Simulation summary

According to DFT (PBE), HfSi5C3Ge3 (P3m1) (remark: doubtful: it includes the strain energy of another functional's geometry) has a formation energy per atom of 0.11 eV/atom.
According to PET-OMat-S (machine-learned potential), MoW2Si6 (Immm) has a formation energy per atom of -0.38 eV/atom.
According to PET-OMAD-S (machine-learned potential), Nb3SnC2Ge2 (P3m1) has a formation energy per atom of 0.41 eV/atom.
According to PBE+U, PdZnCr4O8 (F-43m) has a formation energy per atom of -1.98 eV/atom.
According to MACE-MPA-0 (machine-learned potential), Zn3PAs (Cmme) has a formation energy per atom of 0.01 eV/atom.
According to PET-OMAD-S (machine-learned potential), AlBAs2 (C2/m) (remark: doubtful: it includes the strain energy of another functional's geometry) has a formation energy per atom of 0.15 eV/atom.
According to PET-OMAD-S (machine-learned potential), ZnSn4S5 (I4/mmm) has a formation energy per atom of -0.46 eV/atom.
At the DFT (PBE) level, AuLi (R-3m) shows a formation energy per atom of -0.41 eV/atom.
According to DFT (PBE), Pt3Co5Ni2 (P3m1) (remark: doubtful: it includes the strain energy of another functional's geometry) has a formation energy per atom of 0.07 eV/atom.
As measured, PtAl2 (Fm-3m) has a formation enthalpy of -252 kJ/mol (quoted from the de Boer and Pretorius compilations). According to DFT (PBEsol), fluorite-type PtAl2 (Fm-3m) has a formation energy per atom of -0.85 eV/atom.
At the MACE-MPA-0 (machine-learned potential) level, CuGeAs (F-43m) shows a formation energy per atom of 0.12 eV/atom.
According to DFT (PBEsol), CaMnSbBr (Pmm2) (remark: not the ground state) has a formation energy per atom of -0.56 eV/atom.
At the DFT (PBE) level, MnMoP2 (P-3m1) shows a formation energy per atom of -0.58 eV/atom.
At the DFT (PBE) level, ordered Hf0.5Zr0.5Se2 (P2_1/m) (remark: doubtful: it includes the strain energy of another functional's geometry) shows a formation energy per atom of -1.26 eV/atom.
At the DFT (PBEsol) level, TaHfSi2 (Cmmm) (remark: doubtful: it includes the strain energy of another functional's geometry) shows a formation energy per atom of -0.39 eV/atom.
According to DFT (PBEsol), NbZr4N5 (R-3m) has a formation energy per atom of -1.82 eV/atom.
At the MACE-MPA-0 (machine-learned potential) level, AgBSi (P6_3/mmc) (remark: doubtful: it relaxed to a cell whose proportions differ from the given one's by over 8%) shows a formation energy per atom of 0.36 eV/atom.
As measured, HgTe (cubic, F-43m) has a formation enthalpy of -0.167 eV/atom (298 K). At the r2SCAN meta-GGA level, B1 HgTe shows a formation energy per atom of -0.05 eV/atom.
At the revPBE level, YCrO3 (R3c) (remark: doubtful: it includes the strain energy of another functional's geometry) shows a formation energy per atom of -2.72 eV/atom.
At the rVV10 level, SnSi2C3 (P3m1) (remark: doubtful: it includes the strain energy of another functional's geometry) shows a formation energy per atom of 0.26 eV/atom.
At the vdW-DF-cx level, Mg2PI (R3m) shows a formation energy per atom of -0.75 eV/atom.
As measured, MoN (phase not stated) has a formation enthalpy of -17 kcal/mol, or -0.369 eV/atom. At the optB88-vdW level, MoN (F-43m) (remark: doubtful: it includes the strain energy of another functional's geometry) shows a formation energy per atom of -0.43 eV/atom.
According to r2SCAN meta-GGA, ordered W0.5Mo0.5Se3 (P4mm) has a formation energy per atom of 0.08 eV/atom.
At the PW91 level, CdSnSbBi (R3m) (remark: doubtful: it includes the strain energy of another functional's geometry) shows a formation energy per atom of 0.04 eV/atom.
At the DFT (PBE) level, Ca2SO (P4/mmm) (remark: doubtful: it includes the strain energy of another functional's geometry) shows a formation energy per atom of -2.28 eV/atom.
At the DFT-LDA level, MoZrN2 (P-6m2) (remark: doubtful: it includes the strain energy of another functional's geometry) shows a formation energy per atom of -1.29 eV/atom.
At the DFT (PBE) level, TiNbCN (R3m) (remark: doubtful: it includes the strain energy of another functional's geometry) shows a formation energy per atom of -1.14 eV/atom.
According to r2SCAN meta-GGA, Zn4Se3Te (P3m1) has a formation energy per atom of -0.75 eV/atom.
At the PET-OMat-S+D3(BJ) (machine-learned potential) level, CdCaBr4 (C2/m) shows a formation energy per atom of -1.72 eV/atom.
At the DFT-LDA level, TiGe (P6_3/mmc) (optimized from the NiAs prototype) shows a formation energy per atom of -0.48 eV/atom.
According to SevenNet-l3i5 (machine-learned potential), InAg4 (P-6m2) has a formation energy per atom of 0.03 eV/atom.
According to MACE-MPA-0 (machine-learned potential), Ca2OsGaO6 (Fm-3m) (remark: not the ground state) has a formation energy per atom of -2.09 eV/atom.